Calculated properties

Boltzmann equation in PET-MAD, on a structure that the potential relaxed and DFT didn't gives Zn2GeO4 (R-3) (temperature: 300) a mean lattice thermal conductivity at 300 K by the Boltzmann equation in a learned potential of 4.90 W/(m K), a lattice thermal conductivity in its best direction at 300 K by the Boltzmann equation in a learned potential of 6.97 W/(m K), a lattice thermal conductivity in its worst direction at 300 K by the Boltzmann equation in a learned potential of 3.87 W/(m K), a ratio of the best direction's lattice thermal conductivity to the worst's at 300 K by the Boltzmann equation in a learned potential of 1.80, a mean lattice thermal conductivity with one isotope of each element at 300 K by the Boltzmann equation in a learned potential of 4.95 W/(m K) and a mean width of the phonons, as a share of their frequency, at 300 K by the Boltzmann equation in a learned potential of 1.67 %.
r2SCANh gives Ti5Zn2O12 (R-3) a calculated band gap of 3.92 eV.
r2SCAN gives SnSc2S5 (Imm2) a net magnetic moment of 0.00 μB/atom.
r2SCAN gives Be4Cu3Pd (101) (I4/mmm) a surface energy of 2.06 J/m2.
strained cells' levels (r2SCAN, without spin-orbit coupling) gives CuTeCl5 (P4/n) an electrons' deformation potential of 1.7 eV.
r2SCAN+U gives spinel Ni2GeO4 a shear modulus of 91 GPa and a Young's modulus of 239 GPa.
r2SCAN predicts that Os2B (0001) (P63/mmc) has a work function of 4.63 eV.
LDA predicts that the (110) surface of LiCd3 (Pm-3m) has a surface energy of 0.80 J/m2.
r2SCAN+rVV10 gives RuN3Cl2 (P-1) a net magnetic moment of 0.00 μB/atom.
r2SCAN predicts that Pt3CaO6 (Cmmm) has a density of 10.08 g/cm³, an energy above competing phases of -37 meV/atom and a cohesive energy of 4.86 eV/atom.
r2SCAN+rVV10 predicts that MoSiP3 (P-3m1) (temperature: 300) has a lattice thermal conductivity along c at 300 K by the Boltzmann equation in r2SCAN of 2.12 W/(m K).
r2SCAN predicts that BeTi3B4C (P-6m2) has a density of 4.49 g/cm³, an energy above competing phases of 10 meV/atom, a cohesive energy of 6.54 eV/atom and a states at Fermi level of 0.13 per eV per atom.
r2SCAN, harmonic gives Hf2ReB2 (P4/mbm) a lowest optical phonon at Γ (negative if imaginary) by r2SCAN of 118 cm⁻¹, a highest phonon at Γ without the LO shift by r2SCAN of 630 cm⁻¹, a lowest phonon among the waves that double the cell (negative if imaginary) by r2SCAN of 88 cm⁻¹, a most imaginary phonon (negative, or 0 if there is none) by r2SCAN of 0 cm⁻¹, a top of the phonon spectrum by r2SCAN of 630 cm⁻¹ and a mean phonon frequency by r2SCAN of 309 cm⁻¹.
isotropic Eliashberg theory in r2SCAN predicts that ScTbSe2 (R-3m) has a superconducting temperature by isotropic Eliashberg theory of 5.8 K.
HSEsol predicts that IrSiTe (Pbca) has a formation energy of -0.70 eV/atom.
r2SCAN predicts that TcMoFeBa3O9 (P4mm) (wavelength: 555, thickness: 200) has a redness a* of -1, a yellowness b* of 22, a chroma C* of 22, a share of sunlight that a flat surface absorbs of 75 %, a transmittance of daylight through a film 200 nm thick of 1 % and a width of the hyperbolic range of photon energy of 0.48 eV.
AMSET without the carriers' screening of phonons (r2SCAN's bands fitted to HSE06's, with spin-orbit coupling) gives Au2Ag2SiSe4 (C2) (temperature: 900, bands: hse06, carriers: holes, doping: 19) a mobility of holes at 900 K by AMSET of 15 cm²/(V s), a mobility of holes at 900 K by AMSET along the second-best axis of 14 cm²/(V s), a share of polar phonons in the pure crystal's scattering of holes at 900 K of 92 %, a rate at which polar phonons scatter holes in the pure crystal at 900 K of 209.6 per ps, a mobility with 10¹⁹ holes per cm³ at 900 K by AMSET of 14 cm²/(V s) and a conductivity with 10¹⁹ holes per cm³ at 900 K by AMSET of 23 S/cm.
Boltzmann equation in PET-MAD, on a structure that the potential relaxed and DFT didn't gives sulvanite-type TaCu3Te4 (temperature: 300) a share of the lattice thermal conductivity that is tunnelling between modes at 300 K by the Boltzmann equation in a learned potential of 1.00 %, a share of the heat-carrying phonons' scattering that is by four-phonon collisions at 300 K by the Boltzmann equation in a learned potential of 16.0 %, a free path beyond which half of the heat is carried at 300 K by the Boltzmann equation in a learned potential of 118.6 nm, a lattice thermal conductivity along a at 300 K by the Boltzmann equation in a learned potential of 5.83 W/(m K), a lattice thermal conductivity along b at 300 K by the Boltzmann equation in a learned potential of 5.83 W/(m K) and a lattice thermal conductivity along c at 300 K by the Boltzmann equation in a learned potential of 5.83 W/(m K).
r2SCAN+U gives FeTlOF2 (P4/mmm) a density of 7.67 g/cm³ and an energy above competing phases of 124 meV/atom.
r2SCAN+rVV10 predicts that LiNaTe (Pnma) has a formation energy of -1.17 eV/atom.
r2SCAN predicts that Zn3Al (R-3m) has a density of 6.31 g/cm³, an energy above competing phases of 18 meV/atom, a cohesive energy of 1.98 eV/atom and a states at Fermi level of 0.26 per eV per atom.
r2SCAN predicts that LaAuAl3 (I4mm) has a net magnetic moment of 0.00 μB/atom.
r2SCAN gives AgB3O5 (Pna21) a bulk modulus of 56 GPa.
at 0 K, r2SCAN gives GeSiS4 (I-4) a largest clamped Pockels coefficient r of 4.34 pm/V, a largest clamped n³r over the permittivity along the field of 6.72 pm/V and a clamped n³r in the best direction of 50.7 pm/V.
r2SCAN predicts that ordered Hf0.5Ti0.5Nb2O4N2 (100) (C2/m) has a surface energy of 0.89 J/m2.
r2SCAN predicts that Pd3K4Cs2C6 (C2221) (temperature: 200) has a lattice thermal conductivity in its best direction at 200 K by the Boltzmann equation in r2SCAN of 3.73 W/(m K), a mean lattice thermal conductivity with one isotope of each element at 200 K by the Boltzmann equation in r2SCAN of 2.64 W/(m K), a share of the heat-carrying phonons' scattering that is by four-phonon collisions at 200 K by the Boltzmann equation in r2SCAN of 16.5 %, a free path beyond which half of the heat is carried at 200 K by the Boltzmann equation in r2SCAN of 9.8 nm, a lattice thermal conductivity along a at 200 K by the Boltzmann equation in r2SCAN of 3.73 W/(m K) and a lattice thermal conductivity along b at 200 K by the Boltzmann equation in r2SCAN of 3.60 W/(m K).
Meep, on r2SCAN with the gap of HSE06 gives Al2Ca5Sb6 (Pbam) (gap: HSE06, wavelength: 365, period: 100, width: 30, height: 200) (remark: a lower bound) a wire-grid extinction ratio at 365 nm of 66.9 dB.
r2SCAN+rVV10 gives Sr4AsN4 (C2) a formation energy of -0.83 eV/atom.
HSE06 predicts that Sr3As4 (Fdd2) has a volume of 28.8 Å³/atom. In experiments on it, the volume is 28.30 Å³/atom (diffraction).
HSE06 with spin-orbit coupling where it matters, at 300 K gives ordered W0.5Mo0.5Se2 (P-6m2) (carriers: holes) a density-of-states mass of the holes in HSE06 of 0.75 mₑ.
r2SCAN gives the (110) surface of ScZrN2 (P4/mmm) a work function of 2.23 eV.
r2SCAN+rVV10 predicts that ordered Sb2Te0.5Se2.5 (P21/m) has a volume of 28.8 Å³/atom.